FePt2Mn (Pmmm) by PET-OMat-S (machine-learned potential) (remark: not the ground state) -> modulus of rigidity (Hill average) 80.94 GPa, Young's modulus (Voigt–Reuss–Hill average) 210.1 GPa, ν_VRH 0.298, longitudinal acoustic velocity (polycrystalline average) 4.422 km/s, transverse acoustic velocity v_T in polycrystalline form 2.372 km/s, elastic Debye temperature θ_D 323.7 K
ordered BBr1.5I1.5 (Pm), P = 8 GPa by BLYP+D3(BJ) -> calculated smallest direct gap 2.006 eV
La3Ag3Sb4 (I-43d) by DFT-r2SCAN -> calculated smallest direct gap 0.729 eV
Cr2CN (P-6m2) by DFT-PBEsol -> V/N 8 A^3/atom
Sr2Ga2O5 (Immm) by DFT-r2SCAN -> CBM effective mass 0.48 m₀
Hf2TaW6 (C2/m) by PET-OMat-S (machine-learned potential) -> incompressibility 219 GPa
ordered In0.5Ga0.5Se0.75S0.25 (Fmm2) by DFT-r2SCAN -> V/N 25 A^3/atom
IrMo4Al5 (P4/mmm) by HSEsol -> calculated bandgap energy 0.0 eV
Ta3AgAu (Cm) by TM -> mean density of states in a window of roughly ±0.4 eV centred on E_F 0.590 states/eV per atom
Ti4RuAl5 (P4/mmm) by OFR2 -> mean density of states in a window of roughly ±0.2 eV centred on E_F 0.810 states/eV per atom
CH8N4O4Te (P-1), +1% biaxial strain in the (100) plane by r²SCAN+rVV10 -> V/N 9 A^3/atom
MgC2 (P4_2/mnm), biaxially strained by +3% in the (100) plane by DFT-PBEsol (remark: doubtful) -> m_h* (harmonic average over directions) 1.451 m₀
Cs2Li4MoO6 (P-3m1) by DFT-PBEsol -> calculated bandgap energy 2.4 eV
SrSiCl6 (Fm-3m) by PET-MAD-S 1.6 (machine-learned potential) -> lowest q = 0 optical phonon frequency ν_opt (minus sign if imaginary) -65.26 cm^-1
C12H36Cl12O6S6Tc3 (P-1), P = 3 GPa by r²SCAN+rVV10 -> maximum first-shell Cl–neighbour separation r_max 2.763 Å, volumetric strain -14.54 %
Mg2NbSb3 (Cmcm) by PBEsol+DMFT -> calculated bandgap energy 0.0 eV
beta-W-type Nb3In by DFT (LDA) -> mean density of states in a window of roughly ±0.2 eV centred on E_F 1.594 states/eV per atom
ordered Zr0.5Ti0.5NiSi (P-4m2), in the unit cell of ZrTiPt2Si2 by DFT-HSE06 -> average distance from each atom to its closest neighbor 2.570 Å, ⟨d⟩ from the Ni site to its 8 NNs 2.585 Å
BiSbSi2O7 (C2) by vdW-DF-cx -> calculated bandgap energy 2.0 eV
ordered Hg0.5Zn0.5Se0.25Te0.75 (P-4m2) by AK13 -> absorption edge at α = 10 μm⁻¹ 1.711 eV, reflectivity at 589 nm 29.42 %, n(589 nm) 3.180, extinction coefficient at 589 nm 0.741, n(193 nm) 2.201, extinction coefficient at 193 nm 1.804
Ga2In2B2AsSb5 (Pmm2), P = 1.5 GPa by PET-OMAD-S (machine-learned potential) -> V/N 25 A^3/atom
Sn3HfSSe7 (Cm) by SevenNet-0 (machine-learned potential) (remark: doubtful: it includes the strain energy of another functional's geometry) -> formation energy per atom -0.6 eV atom⁻¹
Ag5NO4Se (P4/nmm) by MACE-MPA-0 (machine-learned potential) -> incompressibility 52 GPa
Cs2PbZn2S4 (C2/m) by PET-OMat-S (machine-learned potential) -> incompressibility 26 GPa
Ti2Mn2Ir2GaSi (C222), two-up, one-down spin sequence by DFT-HSE06 -> mean density of states in a window of roughly ±0.4 eV centred on E_F 0.227 states/eV per atom, spin polarization around the Fermi energy -31.18 %, largest on-site spin moment 1.440 μ_B
rhombohedral Bi2Se3 (R-3m), uniaxial strain ∥ [1-100]: +3% by rev-vdW-DF2 -> energy relative to the unstrained structure 4.678 meV atom⁻¹, longitudinal stress in uniaxial tension (+) or compression (−) 1.765 GPa
A15 Nb3Sn, biaxially strained by -1% in the (110) plane by HSE12s -> energy relative to the unstrained structure -4.214 meV atom⁻¹, mean biaxial stress (tension positive) -0.868 GPa
MgLu2SiO6 (R-3) by DFT-PBEsol -> static ε_r 25
NpCuPO (P4/nmm) by DFT-r2SCAN -> formation energy per atom -1.9 eV atom⁻¹
Y3Ta2N5O2 (I4/mmm), P = 10 GPa by DFT-PBEsol (remark: doubtful: the gap is so narrow that the bands may be inverted) -> m_h* (harmonic average over directions) 0.134 m₀
Ni2Ag2In5Bi (P3m1) by DFT-r2SCAN -> formation energy per atom 0.0 eV atom⁻¹
L10 AuCu (P4/mmm), +0.8% uniaxial strain along [110] by vdW-DF3-opt2 -> V/N 15 A^3/atom; vs measured: unstrained AuCu (P4/mmm): volume 14.39 Å³/atom (diffraction)